DFT results

Crystal	Symmetry	Case	Method	Remark	Result	experiment
tetragonal ScPt9Sn2	P4/mmm	point defect Ge_Sn, 1 in 4	PET-OMat-S (machine-learned potential)	-	ΔE_sub 0.57 eV	-
SrNiSi3	I4mm	-	DFT (r2SCAN)	-	near-Fermi-level density of states (DOS, window half-width ≈ 0.4 eV) 0.309 states/eV per atom	-
monoclinic InAl3As3Sb(010) surface	Cm	6.3 Å film	hybrid DFT (HSE06)	-	conduction band minimum below the vacuum level 4.71 eV	-
V2AlC MAX phase	P63/mmc	-	r2SCAN+SOC	-	near-Fermi-level density of states (DOS, window half-width ≈ 0.4 eV) 0.537 states/eV per atom	-
WZ InP	-	-	DFT (LDA)	-	theoretical max. energy gap near E_F 0.411 eV; theoretical electronic gap between occupied and empty levels 0.411 eV	InP (P63mc): band gap = 1.42 eV (nanostructure, 300 K, photoluminescence)
orthorhombic WPt	Amm2	point defect Va_W[0] (next to 8 Pt and 4 W), 36-atom cell	DFT (r2SCAN)	-	near-Fermi-level density of states (DOS, window half-width ≈ 0.4 eV) 0.646 states/eV per atom	-
orthorhombic MnFeB3	Cmcm	-	r2SCAN+rVV10	-	near-Fermi-level density of states (DOS, window half-width ≈ 0.2 eV) 0.424 states/eV per atom; spin polarisation near the Fermi level -31.03 %; maximum local spin moment 2.204 μB	-
hexagonal AgAlO2	P63/mmc	point defect B_Al, 1 in 8	optPBE-vdW	-	ΔE_sub 4.17 eV	-
monoclinic In8MgSe7	Cm	middle pair	BEEF-vdW	doubtful: it includes the strain energy of another functional's geometry	binding energy E_b of the defect pair (negative for attraction) -0.437 eV	-
Cd3Zn5S4Se4	P3m1	neutral Se-on-S antisite (site 1 of 4), 48-atom cell	DFT (r2SCAN)	-	theoretical max. energy gap near E_F 1.273 eV; theoretical electronic gap between occupied and empty levels 1.273 eV	-
tetragonal K4Ru2OCl10	I4/mmm	point defect Te_Cl (1-fold site), 1 in 20	RS-DDH	-	theoretical max. energy gap near E_F 2.301 eV; theoretical electronic gap between occupied and empty levels 2.301 eV; total magnetic moment per cell 1 μB; maximum local spin moment 1.169 μB	-
rhombohedral SrAg6F8	R-3	point defect Va_Ag[0], 30-atom cell	DFT-PBEsol	-	mean radial displacement of the defect's first coordination shell (positive outward) -0.147 angstrom; largest atomic shift in the host crystal 0.777 angstrom	-
stannite-type Cu2ZnGeS4	-	point defect Co_Zn, 1 in 4	DFT-PBEsol	-	total magnetic moment per cell 3 μB; maximum local spin moment 1.937 μB	-
tetragonal Y5AgIn4(110) surface	P4/mmm	10.0 Å film	hybrid DFT (HSE06)	-	theoretical electronic band gap 0.00 eV	-
monoclinic Mg6RhAg	C2/m	point defect Au_Mg (13-fold site), 1 in 24	DFT (LDA)	-	near-Fermi-level density of states (DOS, window half-width ≈ 0.4 eV) 0.351 states/eV per atom	-
FePd7	Fm-3m	neutral Fe vacancy, 32-atom cell	hybrid DFT (HSE06)	-	near-Fermi-level density of states (DOS, window half-width ≈ 0.4 eV) 0.528 states/eV per atom; spin polarisation near the Fermi level -68.21 %; total magnetic moment per cell 22.18 μB; maximum local spin moment 3.889 μB	-